Simulation summary

Calculations on GdNBr$_3$ (F222, #22) with DFT-r2SCAN yield a highest magnetic moment on any atom of 6.97 μB, a spontaneous magnetization of 0.00 T and a min(E$_{non}$-FM) − E$_{FM}$ of -2 meV per magnetic atom.

In experiments on CaCu3Ge4O12 (Im-3), the ordered moment is 1.1 μB (polycrystal, for Cu, 5 K, SQUID saturation magnetization per Cu). Calculations on CaCu$_3$Ge$_4$O$_{12}$ (Im$\bar{3}$, #204) with DFT-r2SCAN yield a highest magnetic moment on any atom of 0.68 μB, a spontaneous magnetization of 0.19 T and a min(E$_{non}$-FM) − E$_{FM}$ of 1 meV per magnetic atom.

Calculations on Tl2CuMnCl6 (Pbam) with r2SCAN+rVV10 yield a highest magnetic moment on any atom of 4.22 μB, a spontaneous magnetization of 0.20 T, an absolute spin polarisation at the Fermi level of 100 % and a min(E$_{non}$-FM) − E$_{FM}$ of 30 meV per magnetic atom.

With r2SCAN+U+rVV10, we obtain for SrFeAlO$_4$ (C2/m, #12) a highest magnetic moment on any atom of 3.90 μB, a spontaneous magnetization of 0.00 T and a min(E$_{non}$-FM) − E$_{FM}$ of -69 meV per magnetic atom.

Calculations on MnSiO$_3$ clinopyroxene with r2SCAN+U+rVV10 yield a highest magnetic moment on any atom of 4.21 μB, a spontaneous magnetization of 0.00 T and a min(E$_{non}$-FM) − E$_{FM}$ of -16 meV per magnetic atom.

Calculations on V$_4$Se$_5$S$_4$I$_4$ (P4/nmm, #129) with r2SCAN+D4 yield a highest magnetic moment on any atom of 1.38 μB, a spontaneous magnetization of 0.00 T and a min(E$_{non}$-FM) − E$_{FM}$ of -70 meV per magnetic atom.

Calculations on LuCuGaO4 (R3m) with DFT-r2SCAN yield a highest magnetic moment on any atom of 0.67 μB, a spontaneous magnetization of 0.00 T, an absolute spin polarisation at the Fermi level of 0.0 % and a min(E$_{non}$-FM) − E$_{FM}$ of 0.0 meV per magnetic atom.

Calculations on CuAuF$_5$ (P$\bar{1}$, #2) with DFT-PBE yield a highest magnetic moment on any atom of 0.59 μB, a spontaneous magnetization of 0.00 T and a min(E$_{non}$-FM) − E$_{FM}$ of -88 meV per magnetic atom.

With r2SCAN+rVV10, we obtain for MoOCl (P21/m) a highest magnetic moment on any atom of 0.57 μB and a spontaneous magnetization of 0.24 T.

Calculations on Na$_2$Lu$_2$FeO$_5$ (C2/m, #12) with r2SCAN+U yield a highest magnetic moment on any atom of 3.28 μB, a spontaneous magnetization of 0.00 T and a min(E$_{non}$-FM) − E$_{FM}$ of -58 meV per magnetic atom.

With DFT-r2SCAN, we obtain for Li5Cr2RuO8 (C2) a highest magnetic moment on any atom of 2.17 μB, a spontaneous magnetization of 0.00 T and a min(E$_{non}$-FM) − E$_{FM}$ of -51 meV per magnetic atom.

With DFT-r2SCAN, we obtain for half-Heusler MnPtBi a highest magnetic moment on any atom of 4.24 μB, a spontaneous magnetization of 0.77 T, an absolute spin polarisation at the Fermi level of 23 % and a min(E$_{non}$-FM) − E$_{FM}$ of 94 meV per magnetic atom.